formula; symmetry; system; measured; functional; result
UGeO4; I4_1/amd, no. 141; -; UGeO4 (I41/a): volume = 12.09 Å³/atom (diffraction); SevenNet-l3i5 (machine-learned potential); volume per atom 14 Å³ per atom
InTi2C; R3m, no. 160; -; -; r²SCAN; volume per atom 15 Å³ per atom
Cr10WRe; P-1, no. 2; +1% isotropic strain within the (001) plane; -; r²SCAN+rVV10; theoretical band-gap energy 0.0 eV
AuCs3Ge4; Pmmn, no. 59; -1% axial strain in the [010] direction; -; LDA; electron band mass 0.71 mₑ